At the PBE level, rock-salt BaSe shows a length of lattice vector a of 6.657 Å. In experiments on it, a = 6.6 Å. At the r2SCAN, Reuss's bound at 300 K level, CoP (Pnma) shows a bulk modulus B of 187 GPa. According to HSE06, spessartine (Mn3Al2Si3O12) has a bulk modulus B of 176 GPa. When Mn3Al2Si3O12 (Ia-3d) is measured, the bulk modulus is 174 GPa (spessartine, 298 K). According to HSEsol, BaFeF4 (Cmc2_1) has a mean atomic volume of 15 Å³/atom. As measured, BaFeF4 (Cmc21) has a volume of 15.33 Å³/atom (diffraction). According to BLYP, orthorhombic Ru2Si3 has a mean atomic volume of 15 Å³/atom. Experiment gives it a volume of 13.45 Å³/atom (diffraction). At the r2SCAN level, AlVTe2O8 (P2_1/c) shows a length of lattice vector a of 8.002 Å, a b lattice parameter of 4.821 Å, a c-axis lattice parameter of 17.649 Å and a unit cell parameter beta of 112.85 °. As measured, it has a = 7.935 Å (298 K, X-ray diffraction, on the paper's own axes). According to LDA, SbSeI (Pnma) has a computed minimum direct energy gap of 1.27 eV. At the PBE0 level, rhombohedral Sb2Te3 (R-3m) shows a bulk modulus B of 16 GPa. Experiment gives Sb2Te3 (R-3m) a bulk modulus of 36.1 GPa (alpha, rhombohedral, powder, equation of state from earlier experiments). According to RPBE, Fe2As (P4/nmm) has a mean atomic volume of 14 Å³/atom. In experiments on Fe2As (P4/nmm), the volume is 13.10 Å³/atom (diffraction). According to PBE, zinc-blende MnS (remark: in its own antiferromagnetic order) has a net spin moment of 0.0 μB per atom. According to revPBE+D3, TaCl3 (C2/m) has a ΔEf of -1.3 eV/atom. Experimentally, TaCl3 (cubic) has a formation enthalpy of -552.3 kJ/mol (298 K). At the rVV10 level, filled skutterudite CeFe4P12 shows a ΔEf of -0.6 eV/atom.